First-principles data

Task: estimate the optPBE-vdW result for monoclinic ZrIr2SSe5 in No. 8 (pressure: 4.5 GPa).
Answer: density of states within about 0.2 eV of the Fermi energy 0.486 states/eV per atom

Task: estimate the DFT (PBEsol) result for hexagonal SrPt3Al2 in No. 191.
Answer: density of states within about 0.2 eV of the Fermi energy 0.279 states/eV per atom

Task: estimate the BEEF-vdW result for tetragonal Y3IrNi2 in No. 123 (remark: doubtful).
Answer: density of states within about 0.2 eV of the Fermi energy 0.617 states/eV per atom

Q: What does HSE06 hybrid DFT give for trigonal Nb6CN2 in No. 149?
A: The density of states within about 0.2 eV of the Fermi energy is 0.256 states/eV per atom, the GH is 150.5 GPa, the Hill-averaged Young's modulus is 383.0 GPa, the c11 is 483.2 GPa, the c12 is 173.8 GPa and the c13 is 179.3 GPa.

Q: What does OFR2 give for rhombohedral In2Ga3Sb5 in No. 160?
A: The density of states within about 0.2 eV of the Fermi energy is 0.033 states/eV per atom.

Q: What does WC give for hexagonal Ta2NbB6 in No. 191?
A: The density of states within about 0.2 eV of the Fermi energy is 0.320 states/eV per atom.

Task: estimate the DFT (PBEsol) result for tetragonal Sr2PdAgN in No. 123.
Answer: density of states within about 0.2 eV of the Fermi energy 0.473 states/eV per atom, GH 32.46 GPa, Hill-averaged Young's modulus 83.48 GPa, c11 107.5 GPa, c12 18.19 GPa and c13 43.83 GPa

Task: estimate the WC result for Heusler NbCo2Al in No. 225 (-0.8% (001) biaxial strain).
Answer: density of states within about 0.2 eV of the Fermi energy 0.397 states/eV per atom, mean magnitude of the group velocity on the Fermi surface 2.890 10⁵ m/s, spin polarisation of the electronic states near the Fermi level 38.61 % and maximum local spin moment 0.930 μ_B
As measured, unstrained NbCo2Al (Fm-3m) has an ordered moment of 0.67 μB (for Co).

Task: estimate the HSE06 hybrid DFT result for cubic Ba3InO in No. 221.
Answer: density of states within about 0.2 eV of the Fermi energy 0.893 states/eV per atom

Task: estimate the revTPSS result for orthorhombic Rh2CuZn3 in No. 65 (same cell size and shape as Rh2AgZn3).
Answer: density of states within about 0.2 eV of the Fermi energy 0.190 states/eV per atom

Q: What does DFT (PBEsol) give for trigonal Zr3S2Se3Te in No. 156?
A: The density of states within about 0.2 eV of the Fermi energy is 0.201 states/eV per atom.

Task: estimate the AM05 result for fluorite-type CoSi2 in Fm-3m (+1% biaxial strain in the (001) plane).
Answer: density of states within about 0.2 eV of the Fermi energy 0.345 states/eV per atom, mean magnitude of the group velocity on the Fermi surface 7.431 10⁵ m/s, direction-averaged Drude plasma frequency 6.428 eV, ab-plane unscreened plasma frequency 6.480 eV, Drude plasma frequency for light polarized along c 6.321 eV and direction-averaged ρλ 9.253 10⁻¹⁶ Ω m²
In the lab, unstrained CoSi2 (Fm-3m) shows a plasma energy of 5.8 eV (optical).

Q: What does HISS give for CaAg2P in Cm?
A: The density of states within about 0.2 eV of the Fermi energy is 0.328 states/eV per atom, the mean magnitude of the group velocity on the Fermi surface is 5.392 10⁵ m/s, the GH is 12.02 GPa, the Hill-averaged Young's modulus is 33.56 GPa, the Poisson's ratio (Voigt–Reuss–Hill average) is 0.396 and the isotropic aggregate VP is 3.663 km s⁻¹.

Q: What does r2SCAN meta-GGA give for Rb4PbP2 in R-3m?
A: The density of states within about 0.2 eV of the Fermi energy is 1.222 states/eV per atom.

Q: What does HISS give for orthorhombic V4NiGa in No. 65?
A: The density of states within about 0.2 eV of the Fermi energy is 0.689 states/eV per atom.

Q: What does DFT-LDA give for orthorhombic ZrHfNiSi3 in No. 38?
A: The density of states within about 0.2 eV of the Fermi energy is 0.568 states/eV per atom.

Q: What does HSE06 hybrid DFT give for tetragonal NbNiGe in No. 129?
A: The density of states within about 0.2 eV of the Fermi energy is 0.620 states/eV per atom.

Q: What does TM give for trigonal Zr2S3Te in No. 156?
A: The density of states within about 0.2 eV of the Fermi energy is 0.243 states/eV per atom.

Task: estimate the BEEF-vdW result for La6As3P in Cm (+1% uniaxial strain along [100]).
Answer: density of states within about 0.2 eV of the Fermi energy 0.876 states/eV per atom, strain-induced change in total energy 0.459 meV per atom and axial stress under uniaxial loading (tensile positive) 0.458 GPa

Task: estimate the HSE06 hybrid DFT result for MgHfZn6 in P4/mmm.
Answer: density of states within about 0.2 eV of the Fermi energy 0.402 states/eV per atom

Q: What does WC give for orthorhombic LaRuC2 in No. 63?
A: The density of states within about 0.2 eV of the Fermi energy is 0.581 states/eV per atom.

Q: What does DFT (PBEsol) give for Cr2InB2 in Cmmm (+4.5% uniaxial strain along [010])?
A: The density of states within about 0.2 eV of the Fermi energy is 0.710 states/eV per atom, the strain-induced change in total energy is 11.36 meV per atom and the axial stress under uniaxial loading (tensile positive) is 7.349 GPa.

Task: estimate the DFT (PBEsol) result for monoclinic Nb2Ta in No. 12 (remark: doubtful: it relaxed to a cell whose proportions differ from the given one's by over 8%).
Answer: density of states within about 0.2 eV of the Fermi energy 1.416 states/eV per atom, mean magnitude of the group velocity on the Fermi surface 4.711 10⁵ m/s, GH 45.15 GPa, Hill-averaged Young's modulus 125.5 GPa, c11 277.6 GPa and c12 145.8 GPa

Q: What does DFT-LDA give for TaW2MoP4 in P3m1?
A: The density of states within about 0.2 eV of the Fermi energy is 0.418 states/eV per atom.